Simulation summary

We ran PBE on MnAuRb₂Cl₆ (space group P3̄m1, trigonal) (at the lattice parameters of Cs₂AuMnCl₆) and found that its mean distance to the nearest neighbour is 2.741 Å and its mean distance from the Rb site to its 12 nearest neighbours is 3.795 Å.
When ZnCd₂MgTe₄ (space group I4̄, tetragonal) (biaxial ε∥ = -1%, (001) plane) is calculated with PBE, the mean electron effective mass is 0.10 m_e.
We ran MACE-MPA-0 (machine-learned potential) on CrSi₂ (chromium disilicide) (space group Fm3̄m, cubic) and found that its formation energy is 0.15 eV/atom. When CrSi2 (P6222) is measured, the formation enthalpy is -23.1 kcal/mol (298 K).
We ran r2SCAN on WTiO₅ (space group Amm2, orthorhombic) ([001] axis strained uniaxially by +3%) and found that its volume is 13.1 Å³/atom.
When CuMg₄Se₅ (space group I4/mmm, tetragonal) (biaxial ε∥ = +0.75%, (001) plane) is calculated with PBEsol, the lattice constant a is 3.831 Å, the lattice constant c is 26.75 Å, the density is 4.699 g/cm³, the mean distance to the nearest neighbour is 2.636 Å, the shortest distance from Cu to its first shell of neighbours is 2.552 Å and the longest distance from Cu to its first shell of neighbours is 2.709 Å.
We ran rVV10 on GeSc2Se2Te2 (space group R3m) and found that its lowest optical phonon at the zone centre (negative if imaginary) is 31.00 cm⁻¹.
When GaIn₃As₂Sb₂ (space group P4̄m2, tetragonal) (biaxial ε∥ = +0.75%, (001) plane) is calculated with PET-OMAD-S (machine-learned potential), the volume is 30.1 Å³/atom.
We ran HSE06 on a sheet of Ge2SSe (+4% uniaxial strain along a shortest lattice vector, other dimensions held) and found that its computed smallest direct gap is 1.652 eV.
We ran PBE on HfTa3Cr2C6 (space group C2) (spins alternating (001) planes) and found that its net magnetic moment is 0.00 μB/atom.
We ran PBE on ordered In₀.₂₅Ga₀.₇₅N (space group Cm, monoclinic) (biaxial ε∥ = +1%, (100) plane) and found that its computed smallest direct gap is 0.816 eV. Measurements on In0.25Ga0.75N (alloy, wurtzite, P63mc) find a band gap of 2.71 eV (film, spectroscopic ellipsometry).
When WTaC₂ (space group R3̄m, rhombohedral) ([0001] axis strained uniaxially by +1.2%) is calculated with PET-OMat-S (machine-learned potential), the volume is 10.9 Å³/atom.
We ran PET-MAD-S 1.6 (machine-learned potential) on WTa₃C₄ (space group R3̄m, rhombohedral) ([0001] axis strained uniaxially by -2%) and found that its volume is 10.8 Å³/atom.